1. C4HfTi5 (C2/m), O in an interstitial position: r2SCAN binding energy Eb of one inserted O atom 6.37 eV, partial atomic volume of a single added O atom -1.3 Å³, O-induced change in net cell magnetic moment (one atom added) 0.00 μ_B
2. YZr2Ga (Cmcm): r2SCAN+rVV10 net spin moment 0.00 μ_B/atom
3. luberoite (Pt5Se4), (001) surface: r2SCAN surface energy σ 0.54 J m-2
4. chalcopyrite CuInTe2: r2SCAN+rVV10 bulk elastic modulus 52 GPa [experimental value: bulk modulus = 36 GPa]
5. DyHO (R-3m): vdW-DF3-opt2 cell volume per atom 12.5 Å3/atom
6. Nb5S2 (I4/mmm), (001) surface: rev-vdW-DF2 E_vac − EF 4.42 eV
7. AgAlMg2Te4 (I-42m): r2SCAN bulk elastic modulus 41 GPa
8. As2Ge2Se5 (P-3m1), N in an interstitial position: a hydrogen-like model (on r2SCAN+rVV10's band mass) (remark: a hydrogen-like estimate) EA − EV 0.00 eV